DFT results

Sb₃GaSe₂Te₄ (Cm), 2D sheet, 1L; PBEsol (remark: doubtful: the gap is so narrow that the bands may be crossed or inverted); calculated band gap 0.10 eV
CdBiS₂Br(1 0 0) surface (C2/m), 6.6 Å slab; PBEsol; CBM depth below vacuum 4.09 eV
In₆Te₄SeS (Cm); PBE+D3(BJ); calculated density 6.261 g/cm³; average nearest-neighbour interatomic distance 2.767 angstrom; a-axis lattice constant 12.07 angstrom; b-axis lattice constant 4.311 angstrom; c lattice constant 14.20 angstrom; conventional unit cell angle β 109.9 °
InCu₃O₂(0001) surface (R3̄m), 9.8 Å slab; PBE; surface formation energy 0.10 J/m²
SiSn (P3m1), P on the Sn site (next to 4 Sn), 1 of 12 replaced; PBE; substitution energy E_sub -0.16 eV
IrCu(112̄0) surface (P6̄m2), 4.0 Å slab; PBEsol; average nearest-neighbour interatomic distance 2.466 angstrom; slab thickness between the outermost nuclei 2.453 angstrom; closest atom–atom distance 2.428 angstrom
TiNiSi₄ (R3̄m), neutral Si vacancy (10-fold site), 24-atom supercell; PBEsol; average nearest-neighbor outward relaxation at the defect site -0.047 angstrom; max. displacement of host atoms 0.205 angstrom
Hf₃InN₄ (Pm3̄m), neutral N vacancy (next to 6 Hf), 32-site supercell, all Δμ = 0 relative to the elemental phases; r2SCAN (remark: doubtful); E_form 3.23 eV
Li4PbSe2I2 (P4/mmm), neutral Pb-on-Se antisite, 36-atom cell, from the pure elements; PET-OMat-S (machine-learned potential); E_form 4.08 eV
Bi₂Sb₂S₃Te₂Se (Cm); LDA; average volume per atom 26.6 Å3/atom
orthorhombic MoGe₂(0 0 1) surface, 12.8 Å slab; PBEsol; WF 4.02 eV
C40 TaSi₂(0001) surface, 11.0 Å slab; PBE; WF 4.20 eV [measured: TaSi2 (P6222): work function = 4.71 eV (298 K)]
WRuO₄, (100) slab, approximately 10 Å in thickness, {110}-oriented with respect to the parent tetragonal axes; r2SCAN+rVV10; DOS within ~0.2 eV of EF 0.589 states/eV per atom
antiferrodistortive SrTiO₃(1 0 0) surface, 8.3 Å slab; HSE06; valence band maximum below the vacuum level 7.08 eV [measured: SrTiO3 (cubic perovskite, Pm-3m): ionisation energy = 7.5 eV ((001) face, photoelectron spectroscopy)]
V2CO (R-3m); PBEsol; average volume per atom 9.0 Å3/atom
CaCl2-type GeO₂ (Pnnm), N on the O site, -1% biaxial strain in the (100) plane, 1/16 doping; SCAN; total spin moment per cell 1 μB; highest spin moment of any atom 0.634 μB
Pb₂SnS₂Te (P3m1), F on the S site (next to 6 Pb), 1 of 8 replaced; PBE; calculated E_LUMO − E_HOMO 0.000 eV
rock-salt LiI(1 1 0) surface, 10.5 Å slab; LAK; valence band maximum below the vacuum level 5.95 eV [measured: LiI (Fm-3m): ionisation energy = 7.3 eV (photoemission threshold)]
Si (I4̄3m), substitutional P impurity (site 2 of 4), 4.35% P-doped; PBEsol (remark: doubtful); total spin moment per cell 0.481 μB; highest spin moment of any atom 0.013 μB
wurtzite CdS(101̄0) surface, 14.5 Å slab; PBE; valence band maximum below the vacuum level 5.96 eV [measured: CdS (P63mc): ionisation energy = 7.21 eV]
Ga₃As₂Sb(0 1 0) surface (Imm2), 6.2 Å slab; PBEsol; WF 4.71 eV
FeMo₂(112̄0) surface (P3̄m1), 4.3 Å slab; PET-OMat-S (machine-learned potential); surface formation energy 2.39 J/m²
W₃MoSe₄Te₃S (Pm); SCAN (remark: doubtful: it includes the strain energy of another functional's geometry); ΔEf -0.38 eV per atom
Ta3NbO10 (Amm2), neutral Nb interstitial, 28-atom cell, from the pure elements; WC (remark: doubtful: it includes the strain energy of another functional's geometry); E_form 2.62 eV